DFT results

DFT-r2SCAN gives Bi₂O₅S [P1] (P = 7.5 GPa) a computed band gap of 2.35 eV.
DFT (LDA) predicts that Sn₃Y [P4/mmm] has a computed band gap of 0.00 eV.
DFT-r2SCAN gives BC₂Ca₃La₆Sn₃ [C2/m] a density of states within about 0.4 eV of the Fermi level of 0.435 states/eV per atom.
GAM gives CoMn₄Nb [F4̄3m] a net moment of 1.79 μB per atom.
DFT-r2SCAN gives AgF₆KPt [P312] (-2% isotropic strain within the (0001) plane) a reflectance at 589 nm of 8.630 %, a refractive index at 589 nm of 1.832, an extinction coefficient at 589 nm of 0.017, a refractive index at 193 nm of 1.398 and an extinction coefficient at 193 nm of 0.878.
DFT-HSE06 gives Cl₃CoTl [P6₃/mmc] (collinear uudd ordering) a net moment of 0.00 μB per atom.
DFT-PBEsol gives Co₄MoNb [F4̄3m] a volume of 11.9 Å³ per atom.
DFT-HSE06 gives GaNiTa [Cmcm] (-2% isotropic strain within the (010) plane) a density of states within about 0.2 eV of the Fermi level of 0.260 states/eV per atom.
PET-OMat-S (machine-learned potential) predicts that AgAl₃Eu [I4mm] has a lowest optical phonon at the zone centre (negative if imaginary) of 83.50 cm⁻¹.
DFT-r2SCAN predicts that Cu₆Ti₅W [Cmmm] has a volume of 14.1 Å³ per atom.
WC predicts that Co₄CuSe₈ [F4̄3m] has a density of states within about 0.4 eV of the Fermi level of 0.574 states/eV per atom.
LAK predicts that MgHgGe2P4 [I-4] (-2.4% uniaxial strain along [001]) has a median energy of the optical transitions of 4.499 eV.
DFT-HSE06 gives Ba2PbBr3I3 [P-6] a volume of 35.9 Å³ per atom.
SevenNet-l3i5+D3(BJ) (machine-learned potential) gives Bi₂O₈SbTa [P2/c] (remark: without LO-TO splitting) a top optical phonon of 863 cm⁻¹.
DFT-HSE06 gives AsGa₃In₃NP₄ [P1] (-1.5% isotropic strain within the (010) plane) a computed smallest direct gap of 1.091 eV, an energy relative to the unstrained cell of 4.873 meV/atom and a mean in-plane stress, positive in tension of -2.456 GPa.
GAM predicts that CO₂ [P4₂/mnm] (P41212 before optimization) (remark: doubtful: it includes the strain energy of another functional's geometry) has an energy relative to the R-3c structure of -2.37 meV/atom.
DFT-r2SCAN gives GaN₂NiZr₄ [P6̄m2] (-1.5% isotropic strain within the (0001) plane) a volume of 15.2 Å³ per atom.
r2SCAN+D3(BJ) predicts that C₂₀H₁₇ClN₂O₄ [P1] (P = 8 GPa) (remark: doubtful) has a hole mass (harmonic mean over directions) of 2.039 m_e.
DFT-PBEsol gives CeNiPb [P6₃/mmc] a computed band gap of 0.00 eV.
MACE-MPA-0 (machine-learned potential) gives BiCa₂O₆Ti [R3] a shear modulus (Hill average) of 38.45 GPa, a Young's modulus (Hill average) of 101.7 GPa, an elastic constant C11 of 194.0 GPa, an elastic constant C12 of 92.00 GPa, an elastic constant C13 of 58.44 GPa and an elastic constant C33 of 108.4 GPa.
As measured, MnS2 (hauerite, Pa-3) has a density of 3.444 g/cm³ (calculated from cell, X-ray). r2SCAN+rVV10 gives MnS₂ [R3̄m] a density of 3.280 g/cm³, a mean distance to the nearest neighbour of 2.336 Å, a lattice constant a of 3.349 Å, a lattice constant c of 18.61 Å and a mean distance from the Mn site to its 6 nearest neighbours of 2.336 Å.
DD-RSH-CAM predicts that ordered Ag₃Ta₀.₅Nb₀.₅S₄ [P4̄m2] has a computed smallest direct gap of 3.560 eV.
r2SCAN+D3(BJ) predicts that Hf₃SSeTe₄ [P3m1] (P = 8 GPa) has a lattice constant a of 3.696 Å, a lattice constant c of 18.20 Å, a density of 8.924 g/cm³, a mean distance to the nearest neighbour of 2.698 Å, a shortest distance from S to its first shell of neighbours of 2.503 Å and a longest distance from S to its first shell of neighbours of 2.503 Å.
DFT-HSE06 gives Cs2Lu2Bi2S [I4/mmm] (+2.4% uniaxial strain along [100], other dimensions held) a computed band gap of 0.00 eV.
PET-OMat-S (machine-learned potential) predicts that Cs₂IrO₆Rb [Fm3̄m] has a volume of 20.5 Å³ per atom.
DFT-r2SCAN predicts that CuGaO₂ [R3̄m] (cell parameters taken from AuCuO₂) has a mean distance to the nearest neighbour of 1.920 Å and a mean distance from the Ga site to its 6 nearest neighbours of 2.191 Å.
MACE-MPA-0 (machine-learned potential) gives VWIn [P3m1] a volume of 16.6 Å³ per atom.
DFT-r2SCAN predicts that Ni₄UZn [F4̄3m] (biaxially strained by +2.4% in the (001) plane, cell otherwise fixed) has a mean distance to the nearest neighbour of 2.544 Å, a shortest distance from Ni to its first shell of neighbours of 2.402 Å and a longest distance from Ni to its first shell of neighbours of 2.482 Å.
DFT-r2SCAN gives CoNiPt [P3m1] a transverse speed of sound in a polycrystal of 2.264 km/s and an elastic Debye temperature of 326.4 K.
DFT-HSE06 gives OPtTe [P4/nmm] (cell parameters taken from NiTeO) a density of states within about 0.4 eV of the Fermi level of 0.290 states/eV per atom.
HSEsol+SOC gives CaCl₆Si [Fm3̄m] a computed smallest direct gap of 3.648 eV.
When unstrained WS2 (R3m) is measured, the volume is 17.74 Å³/atom (diffraction). r2SCAN+D3(BJ) predicts that WS2 [P-6m2] (+0.75% biaxial strain in the (0001) plane) has a volume of 18.7 Å³ per atom.